First-principles data

Y2ZrInO (P4/mmm, tetragonal) by GGA-PBEsol → formation energy from the elements -1.4 eV/atom
Sr2ZrPdO6 (Fm-3m, cubic) by DFT-LDA → formation energy from the elements -2.8 eV/atom
stannite Cu2ZnGeS4 (I-42m) by HISS → computed band gap 2.2 eV [experiment: band gap = 2.25 eV (stannite, 300 K, direct)]
SrAg2P (I-4m2) by DFT-LDA → computed band gap 0.0 eV
ZnS (I4/m, tetragonal) by r²SCAN → lowest zone-center optical phonon frequency (negative if imaginary) 57.86 cm^-1, mean high-frequency relative permittivity 4.657, static refractive index n(0) averaged over directions 2.158, birefringence n∥ − n⊥ relative to the optic axis 0.034 [experiment: ZnS (phase not stated): electronic permittivity = 5.13 (single crystal, square of refractive index extrapolated to long wavelength, prism refraction), refractive index = 2.35 (at 589 nm, 293 K); ZnS (wurtzite, P63mc): size of the birefringence = 0.004 (single crystal, at 1400 nm)]
KLaBaF6 (P3, trigonal) by GGA-PBEsol → mean atomic volume 16 Å³/atom
MgLu2C2 (P-3m1) by r²SCAN → formation energy from the elements -0.2 eV/atom
BiTeBr (P6_3mc, hexagonal) by r2SCAN+D3(BJ) → computed band gap 1.4 eV [experiment: BiTeBr (P3m1): band gap = 0.47 eV (295 K, indirect, absorption edge)]
Hf2TiGeO8 (Cmmm, orthorhombic) by DD-PBE0 → computed direct band gap 3.617 eV
MoAg (P21/m) by GGA-PBEsol → bulk modulus 180 GPa
Mo2Al3 (C2/m, monoclinic) by r2SCAN+SOC → mean atomic volume 15 Å³/atom
Ge8SSe3Te4 (R-3m, rhombohedral) by GGA-PBEsol (remark: without LO-TO splitting) → maximum zone-center phonon frequency (no LO-TO splitting) 173 cm^-1
TiTaNb2 (F-43m, cubic), using the TiTaW2 cell parameters by r2SCAN+SOC → electronic density of states near the Fermi level (within about 0.2 eV) 1.590 states/eV per atom, average electron speed at the Fermi level 4.434 10⁵ m/s
ordered Ba0.5Ca0.5Te (P6_3/mmc, hexagonal) by r²SCAN (remark: without LO-TO splitting) → maximum zone-center phonon frequency (no LO-TO splitting) 207 cm^-1
CsRbGeBr4 (I4mm), +1% biaxial strain in the (110) plane by r²SCAN → (110) out-of-plane strain -0.744 %
Y3SbSe2 (Immm, orthorhombic) by HSE → electronic density of states near the Fermi level (within about 0.2 eV) 0.374 states/eV per atom
Na2AgCuSe2 (P-6m2, hexagonal) by PET-OMat-S (machine-learned potential) → bulk modulus 33 GPa
ScSBr (C2/m, monoclinic) by BEEF-vdW → mean atomic volume 31 Å³/atom
SnS (Cmc21), at 1 GPa by HSE → computed band gap 1.2 eV [experiment: SnS (α, herzenbergite) at ambient pressure: band gap = 1.1 eV (bulk)]
Cs3Au2Br (P4/mmm, tetragonal) by PBEsol+D3(BJ) → computed band gap 1.6 eV
Ba2ZrPbO6 (I4/m, tetragonal) by r2SCAN+rVV10 (remark: doubtful: the cell is unstable against strain in DFT) → bulk modulus 147 GPa
TaV2MoO6 (R3, rhombohedral), external pressure of 7.5 GPa by r2SCAN+rVV10 (remark: doubtful) → maximum spin magnetic moment on a single atom 1.995 μ_B
Hf2ZrN4 (C2/m) by GLLB-SC (remark: doubtful) → directionally averaged hole effective mass (harmonic mean) 0.769 m₀
LiH3SO (C2/m, monoclinic) by r2SCAN-L (remark: doubtful: it includes the strain energy of another functional's geometry) → energy of mixing ΔE_mix (reference states: LiH3O2 and LiH3S2, both in space group C2/m) 71.26 meV atom⁻¹
KGeO6I (P312, trigonal) by WC → lowest zone-center optical phonon frequency (negative if imaginary) 105.6 cm^-1
VPtS2Se2 (P3m1) by r2SCAN+D3(BJ) (remark: doubtful) → lowest zone-center optical phonon frequency (negative if imaginary) -127.9 cm^-1
BaTiO3 (P2_1/m, monoclinic) by r²SCAN → mean atomic volume 18 Å³/atom [experiment: BaTiO3 (R3m): volume = 12.83 Å³/atom (diffraction)]
BeCdGeTe4 (I-4, tetragonal) by r²SCAN → effective mass of electrons 0.31 m₀
ScPt5Al2 (I4/mmm), on the lattice of YPt5Al2 by PET-OMat-S (machine-learned potential) → lowest zone-center optical phonon frequency (negative if imaginary) 64.91 cm^-1
MgCd3Te2S2 (Fmm2, orthorhombic) by PET-MAD-S 1.6 (machine-learned potential) → formation energy from the elements -0.8 eV/atom
Ru3Cu2Al5 (P4/mmm) by HISS → electronic density of states near the Fermi level (within about 0.2 eV) 0.229 states/eV per atom
SrCuZn2Ga (Imm2, orthorhombic) by HSE → lowest zone-center optical phonon frequency (negative if imaginary) 73.27 cm^-1